{"formula": "L10 NiPt", "sg": "P4/mmm, no. 123", "xc": "DFT-r2SCAN", "site-projected magnetic moment of Ni [μ_B]": 0.97, "site-projected magnetic moment of Pt [μ_B]": 0.40, "observed": "Ni0.5Pt0.5 (alloy, Fm-3m): ordered moment = 0.28 μB (for Ni, magnetic diffuse neutron scattering), ordered moment = 0.17 μB (for Pt, magnetic diffuse neutron scattering)"}
{"formula": "NaTmGeO4", "sg": "Pnma", "xc": "DFT-r2SCAN", "remark": "4f levels left out", "calculated bandgap energy [eV]": 4.42}
{"formula": "orthorhombic Ba1 N8 Si6", "sg": "Imm2, no. 44", "case": "600 K", "xc": "DFT-r2SCAN", "percentage ratio of third-order to harmonic forces under classical thermal sampling": 16, "percentage contribution of four-phonon processes to the scattering of heat-carrying phonons": 11, "percentage of κ_lat carried by phonon coherences": 5}
{"formula": "EuBi2S4", "sg": "Pnma", "xc": "DFT-r2SCAN", "rms vibrational amplitude of Eu in the a direction at 298 K [Å]": 0.135, "b-axis RMS displacement of Eu at 298 K [Å]": 0.093, "r.m.s. amplitude of thermal vibration of Eu along the c-axis at T = 298 K [Å]": 0.120, "rms vibrational amplitude of Bi in the a direction at 298 K [Å]": 0.118, "b-axis RMS displacement of Bi at 298 K [Å]": 0.108, "r.m.s. amplitude of thermal vibration of Bi along the c-axis at T = 298 K [Å]": 0.133}
{"formula": "orthorhombic Cu1 F7 K1 Zr1", "sg": "Cmcm, no. 63", "xc": "DFT-r2SCAN", "root-mean-square displacement of K along one axis at 0 K [Å]": 0.077, "root-mean-square displacement of Cu along one axis at 0 K [Å]": 0.044, "root-mean-square displacement of Zr along one axis at 0 K [Å]": 0.035, "root-mean-square displacement of F along one axis at 0 K [Å]": 0.066}
{"formula": "tetragonal Be1 Cd1 S2", "sg": "I-42d, no. 122", "xc": "DFT-r2SCAN", "r.m.s. amplitude of thermal vibration of Cd along the c-axis at T = 298 K [Å]": 0.117, "√⟨u_⊥c²⟩ of Cd at 298 K [Å]": 0.103, "r.m.s. amplitude of thermal vibration of Be along the c-axis at T = 298 K [Å]": 0.097, "√⟨u_⊥c²⟩ of Be at 298 K [Å]": 0.096, "r.m.s. amplitude of thermal vibration of S along the c-axis at T = 298 K [Å]": 0.091, "√⟨u_⊥c²⟩ of S at 298 K [Å]": 0.086}
{"formula": "monoclinic P2 Pd1 S6", "sg": "C2, no. 5", "xc": "r2SCAN+rVV10 and r2SCAN", "remark": "signs depend on the cell's orientation", "piezoelectric strain coefficient d34 [pC/N]": -1.6, "piezoelectric strain coefficient d36 [pC/N]": 0.1}
{"formula": "Sr3Ca3TiS8", "sg": "R-3m", "case": "at 600 K", "xc": "r2SCAN+rVV10", "κ_ph ∥ a [W/m-K]": 1.9, "b-axis lattice thermal conductivity [W/m-K]": 1.9, "κ_L,c [W/m-K]": 2.3}